First-principles data

Task: estimate the DFT (r2SCAN) result for Na substituting for Co in CoSn2 [I4/mcm] (1 in 8).
Answer: cell parameter a 6.380 angstrom, c lattice constant 5.569 angstrom, average nearest-neighbor distance at the 10-coordinate dopant site 2.888 angstrom and atomic volume change ΔΩ/Ω_0 4.846 %

Task: estimate the DFT-PBEsol result for Mo_{Fe} (site 2 of 4) in iron cobalt boride (Fe5Co3B8) [#8] (1 in 10).
Answer: cell parameter a 10.63 angstrom, lattice parameter b 5.948 angstrom, c lattice constant 3.974 angstrom, average nearest-neighbor distance at the 7-coordinate dopant site 2.212 angstrom and atomic volume change ΔΩ/Ω_0 2.776 %

Q: What does hybrid DFT (HSE06) give for an atomically thin sheet of gallium selenide (GaSe)?
A: The cell parameter a is 3.771 angstrom, the lattice parameter b is 22.29 angstrom and the vertical height h between the lowest and highest atoms is 5.239 angstrom.

Q: What does hybrid DFT (HSE06) give for ullmannite-type IrBiTe?
A: The cell parameter a is 6.524 angstrom, the density is 12.65 g cm⁻³, the average nearest-neighbor distance is 2.688 angstrom and the average distance between Te and its 4 nearest neighbours is 2.720 angstrom.
Experiment gives IrBiTe (pyrite-type derivative) a density of 12.79 g/cm³ (298 K, X-ray density).

Q: What does DFT-PBEsol give for Au_{Ag} (3-fold site) in silver bismuth oxide (Ag2BiO3) [#34] (1 in 8)?
A: The cell parameter a is 6.090 angstrom, the lattice parameter b is 6.275 angstrom, the c lattice constant is 9.498 angstrom, the average nearest-neighbor distance at the 3-coordinate dopant site is 2.293 angstrom and the atomic volume change ΔΩ/Ω_0 is 0.756 %.

Q: What does DFT (r2SCAN) give for lithium rhodium gallium oxide (LiRh4GaO8) [#216]?
A: The cell parameter a is 8.472 angstrom.

Q: What does DFT (r2SCAN) give for Ga substituting for Sn (8-fold site) in Hf5Sn4 [P63/mcm] (1 in 16)?
A: The cell parameter a is 8.694 angstrom, the c lattice constant is 5.869 angstrom, the average nearest-neighbor distance at the 8-coordinate dopant site is 2.790 angstrom and the atomic volume change ΔΩ/Ω_0 is -1.070 %.

Q: What does DFT (r2SCAN) give for titanium molybdenum silicide (Ti3MoSi4) [#47]?
A: The cell parameter a is 3.519 angstrom, the lattice parameter b is 4.364 angstrom, the c lattice constant is 7.508 angstrom, the density is 5.069 g cm⁻³, the average nearest-neighbor distance is 2.569 angstrom and the average distance between Mo and its 12 nearest neighbours is 2.752 angstrom.

Q: What does DFT (r2SCAN) give for tungsten ruthenium silicide (WRu3Si2) [#123]?
A: The cell parameter a is 2.864 angstrom and the c lattice constant is 9.570 angstrom.

Q: What does DFT (r2SCAN) give for GeSi11C2 [R3m]?
A: The cell parameter a is 3.652 angstrom and the c lattice constant is 63.44 angstrom.

Task: estimate the DFT (r2SCAN) result for gallium aluminum oxide (GaAlO2) [#166].
Answer: cell parameter a 2.801 angstrom and c lattice constant 18.18 angstrom

Q: What does DFT-PBEsol give for Fe3Pt [Pm-3n]?
A: The cell parameter a is 4.656 angstrom.

Q: What does DFT (r2SCAN) give for gallium telluride (Ga7Te10) [#155]?
A: The cell parameter a is 14.58 angstrom and the c lattice constant is 18.03 angstrom.
When it is measured, a = 14.323, c = 17.855 Å (diffraction).

Q: What does DFT (r2SCAN) give for Nb_{Pd} in titanium palladium germanide (TiPdGe) [#189] (11.1% Nb)?
A: The cell parameter a is 6.741 angstrom, the c lattice constant is 3.581 angstrom, the average nearest-neighbor distance at the 4-coordinate dopant site is 2.660 angstrom and the atomic volume change ΔΩ/Ω_0 is 0.606 %.

Task: estimate the DFT-PBEsol result for TaFePt14 intermetallic [#123].
Answer: cell parameter a 5.517 angstrom and c lattice constant 7.866 angstrom

Task: estimate the hybrid DFT (HSE06) result for MgSnSi2O6 [#15].
Answer: cell parameter a 10.69 angstrom, lattice parameter b 9.736 angstrom and c lattice constant 5.450 angstrom